Computed values

| formula | symmetry | case | method | remark | result | experiment |
|---|---|---|---|---|---|---|
| PtAsF | P3m1 | sheet, 5 layers | rev-vdW-DF2 | doubtful | work function 4.31 eV | - |
| platinum | - | - | DFT (PBEsol) | - | Poisson's ratio (Voigt–Reuss–Hill average) 0.394; polycrystalline longitudinal sound velocity 4.201 km s⁻¹; transverse sound velocity vt of the polycrystalline aggregate 1.757 km s⁻¹; Debye temperature from elastic constants 240.1 K | Poisson's ratio 0.377 (293 K), longitudinal speed of sound 3.96 km/s (298 K), transverse speed of sound 1.67 km/s (polycrystal, 293 K), Debye temperature 225 K (average value) |
| Li4Rh2HgSi | R3m | In substituting for Si, 1 in 4 | DFT (PBE) | - | near-Fermi-level density of states (DOS, window half-width ≈ 0.4 eV) 0.363 states/eV per atom | - |
| carbon | - | 2D slab | PW91 | - | work function 4.42 eV | - |
| orthorhombic SnSiGe2 | Pmm2 | - | DFT (PBEsol) | - | mean atomic volume 24.9 A^3/atom | - |
| orthorhombic MnFe2Ni5 | Cmmm | - | DFT (PBE) | - | near-Fermi-level density of states (DOS, window half-width ≈ 0.4 eV) 0.981 states/eV per atom; spin polarisation of the electronic states near the Fermi level -19.07 %; largest local magnetic moment (spin contribution) 2.750 μ_B | - |
| half-Heusler YNiBi | F-43m | Pb substituting for Bi, 1 in 8 | vdW-DF-cx | doubtful: it includes the strain energy of another functional's geometry | energy of substitution 0.73 eV | - |
| tetragonal Zr2Zn(100) | I4/mmm | 8.2 Å thick | DFT-LDA | doubtful: it includes the strain energy of another functional's geometry | γ_surf 1.98 J/m² | - |
| barium sulphide | - | film, in (110) orientation,, approx. thickness 11 Å, Pb instead of the outermost Ba | DFT (PBEsol) | - | ionization potential (IP) 5.25 eV | - |
| orthorhombic HfTiN | Pmn21 | - | PET-OMAD-S (machine-learned potential) | without LO-TO splitting | maximum zone-center phonon frequency (no LO-TO splitting) 565 cm-1 | - |
| monoclinic Li5TaO5 | C2/m | neutral antisite tantalum on the lithium sublattice (site 2 of 3), 33-site supercell, all Δμ = 0 relative to the elemental phases | WC | doubtful: it includes the strain energy of another functional's geometry | defect formation enthalpy ΔHf 4.15 eV | - |
| cubic Be2MnCo | Fm-3m | substitutional aluminum impurity at the cobalt site, site fraction 1/8 | DFT (PBEsol) | - | energy of substitution 0.64 eV | - |
| ScSbSeSTe | - | 2D slab | HSE06 hybrid DFT | doubtful | electron affinity 4.54 eV | - |
| hexagonal Zr2TaC | P63/mmc | substitutional oxygen impurity at the carbon site, 25% O-doped | r2SCAN meta-GGA | - | near-Fermi-level density of states (DOS, window half-width ≈ 0.4 eV) 0.761 states/eV per atom | - |
| ZrMoN2 | P-6m2 | (11-20) surface, 4.5 Å film | PET-OMAD-S (machine-learned potential) | - | γ_surf 1.84 J/m² | - |
| ZnSnAsP | Cc | neutral P-on-Sn antisite, 32-atom cell, from the pure elements | r2SCAN meta-GGA | doubtful | defect formation enthalpy ΔHf 1.58 eV | - |